Calculated properties

| Formula | Space group | Case | experimental value | Method | Remark | Result |
|---|---|---|---|---|---|---|
| trigonal AlSnO₃ | P-31m | fixed AlGeO₃ cell | - | PBEsol | - | softest optical mode frequency at q = 0 (negative if unstable) 60.66 1/cm; mean clamped-ion dielectric constant 3.871; polarization-averaged long-wavelength refractive index 1.968; signed birefringence (n_ε − n_ω) 0.031 |
| orthorhombic CdZnPbO₄ | Imma | - | - | PET-OMat-S (machine-learned potential) | - | incompressibility 114 GPa |
| orthorhombic Li₂SnO₃ | Cmmm | - | - | SCAN0 | - | calculated smallest direct gap 5.551 eV |
| orthorhombic LuPt | Cmcm | - | - | r2SCAN | - | mean density of states in a window of roughly ±0.2 eV centred on E_F 0.600 states/eV per atom; ⟨v_F⟩ 5.297 10⁵ m/s; orientationally averaged unscreened plasma frequency 5.212 eV; (ρλ)_avg over directions 11.70 10⁻¹⁶ Ω m² |
| Li2LuYSe4 | P2/m | - | - | PBEsol | - | V/N 21.8 A^3/atom |
| MgBe2ZnS4 | P-42m | - | - | r2SCAN+D3(BJ)-ATM | - | total (electronic + ionic) dielectric constant 7.6 |
| tetragonal K₂MgCdAs₂ | P-4m2 | - | - | PET-OMAD-S (machine-learned potential) | - | Hill shear modulus 17.97 GPa; polycrystalline Young's modulus (Hill) 44.34 GPa; c11 66.50 GPa; c12 9.80 GPa; c13 14.88 GPa; c33 41.44 GPa |
| trigonal Al₂C | P-3m1 | - | - | PBEsol | - | V/N 12.2 A^3/atom |
| cubic Zn₃SnO | Pm-3m | - | - | PET-OMAD-S (machine-learned potential) | - | softest optical mode frequency at q = 0 (negative if unstable) -115.8 1/cm |
| trigonal SrCaPCl | P3m1 | - | - | PBEsol | - | V/N 30.3 A^3/atom |
| tetragonal AgGa₅S₄Se₄ | P-42m | - | - | PBEsol | doubtful | mean clamped-ion dielectric constant 7.703; polarization-averaged long-wavelength refractive index 2.776 |
| tetragonal TiTaNbC₃ | P4mm | - | - | AM05 | - | V/N 10.7 A^3/atom |
| tetragonal CaGeN | P4/nmm | +2% axial strain in the [001] direction | - | HSE06 | - | mean density of states in a window of roughly ±0.2 eV centred on E_F 0.146 states/eV per atom; strain-induced change in total energy 4.916 meV atom⁻¹; uniaxial tensile stress (negative in compression) 4.834 GPa |
| LiCuIn2TeSe3 | Cm | - | - | PET-OMat-S (machine-learned potential) | - | V/N 27.5 A^3/atom |
| cubic MgYAu₂ | Fm-3m | - | - | r2SCAN | - | lattice constant a 6.895 angstrom; mass per unit volume 10.28 g/cm³; mean nearest-neighbour distance 2.986 angstrom |
| monoclinic GaAl₃N₄ | C2/m | (001)-plane biaxial strain: -1% | - | r2SCAN | - | maximum distance from N to its first-shell neighbors 2.084 angstrom; strain component in the direction normal to (001) 0.615 % |
| trigonal K₃HF₂ | P-3m1 | - | - | PBEsol | without LO-TO splitting | highest Γ-point phonon frequency 757 1/cm |
| hexagonal W₂Nb₃C₅ | P-6m2 | - | - | r2SCAN+rVV10 | - | V/N 11.0 A^3/atom |
| monoclinic SnS | P2₁/m | - | SnS (orthorhombic, Pnma): band gap = 1.08 eV (single crystal, 300 K, indirect, optical absorption) | vdW-DF2 | - | calculated band-gap energy 1.05 eV |
| orthorhombic LuScTe₂BrCl | Pmm2 | (001) biaxial strain, ε_∥ = +3%, ε_⊥ = 0 | - | PET-OMAD-S+D3(BJ) (machine-learned potential) | - | softest optical mode frequency at q = 0 (negative if unstable) 33.25 1/cm |
| hexagonal Ti₂Zn | P6₃/mmc | - | - | MACE-MPA-0 (machine-learned potential) | - | softest optical mode frequency at q = 0 (negative if unstable) 61.83 1/cm |
| orthorhombic Al₃BAs₂P₂ | Fmm2 | - | - | RPA@r2SCAN | - | B₂AsP–Al₂AsP mixing energy (P-4m2 endmembers as reference) 111.9 meV atom⁻¹ |
| cubic Cs₂ZnSnCl₆ | Fm-3m | - | - | HSE06 | - | formation enthalpy -1.54 eV per atom |
| monoclinic GaAl₃SeTe₅ | Pm | fixed GaSb₃SeTe₅ cell | - | MN12-SX | - | calculated smallest direct gap 1.222 eV |
| η-Ti₃N₂ | - | - | - | HSE12 | - | mean density of states in a window of roughly ±0.2 eV centred on E_F 0.223 states/eV per atom |
| orthorhombic NbAuPd | Cmme | - | - | HSE06 | - | calculated band-gap energy 0.00 eV |
| rhombohedral Ga | R-3m | at 1 GPa | Ga (phase not stated) at ambient pressure: band gap = 0 eV (a metal, no gap) | HSE06 | - | calculated band-gap energy 0.00 eV |
| tetragonal Ba₂Hg | I4/mmm | - | volume = 44.66 Å³/atom (diffraction) | PBEsol | - | V/N 42.5 A^3/atom |
| tetragonal AgAlS₂ | P-4m2 | - | AgAlS2 (P3m1): volume = 18.14 Å³/atom (diffraction) | PBEsol | - | V/N 20.7 A^3/atom |
| ZrAgPdAu | Pmmm | on the lattice of ZrRhPdAu | - | r2SCAN+SOC | - | mean density of states in a window of roughly ±0.2 eV centred on E_F 1.278 states/eV per atom; ⟨v_F⟩ 2.291 10⁵ m/s |
| orthorhombic Mg₂CdZnTe₄ | Pmm2 | under +2.25% shear between [010] and [100] | - | HSE06 | - | calculated smallest direct gap 2.354 eV |
| Cs2Ag2ZrS3Se | P1 | - | - | optB88-vdW | - | electron band mass 0.36 mₑ |